Simulation summary

CoRh₃ (Pm3̄m, no. 221) / r²SCAN / theoretical density: 11.49 g/cc / cohesive energy: 5.24 eV/atom / N(E_F): 0.98 per eV per atom
Zr₃N₂Se₂Br₂ (P3̄m1, no. 164) / r²SCAN+rVV10 / theoretical density: 5.40 g/cc / ΔE vs. competing phases: 13 meV/atom / cohesive energy: 5.80 eV/atom
Co₃RuBe₄ (Fmm2, no. 42) / r²SCAN / theoretical density: 6.93 g/cc / ΔE vs. competing phases: 76 meV/atom / cohesive energy: 4.63 eV/atom / N(E_F): 0.60 per eV per atom
LiMgBO₃ (P1̄, no. 2) / r²SCAN / theoretical density: 2.63 g/cc / ΔE vs. competing phases: -6 meV/atom / cohesive energy: 5.71 eV/atom
Li₃Cr₂O₅ (P1, no. 1) / r²SCAN+U / formation enthalpy: -2.29 eV/atom
La5S8I15 (Cm) / r²SCAN / formation enthalpy: -1.25 eV/atom
Na2TlInS4 (I-4) / r²SCAN / formation enthalpy: -0.88 eV/atom
TlSbTe₂ (R3̄m, no. 166), gap: HSE06, wavelength: 589, thickness: 500 / an independent-particle absorption spectrum (r²SCAN+rVV10, shifted to HSE06's gap) / theoretical absorption onset relative to the band gap: 0.46 eV / spread in the absorption edge across light polarizations: 0.05 eV / α(589 nm): 137.37 per μm / maximum theoretical power conversion efficiency (PCE) of a solar absorber layer 500 nm thick: 5.1 %
perovskite-type RbNbO₃ (Amm2, no. 38) / GGA-PBE / volume per atom: 14.5 A^3/atom [observed: volume 13.63 Å³/atom (300 K, diffraction)]
Sc₂Fe₃Co (R3̄m, no. 166), double counting: fixed, kelvin: 600 / PBEsol+DMFT at 600 K with a fixed double counting / magnetic-ion contribution to the states at the poorer edge of the DMFT gap (0 if there is no gap or a wide band sets it): 0.0 %
Cs₃(N₃)Te (Cm, no. 8) / r²SCAN / formation enthalpy: -0.61 eV/atom
GdScB4 (P6/mmm) / r²SCAN / K_0: 174 GPa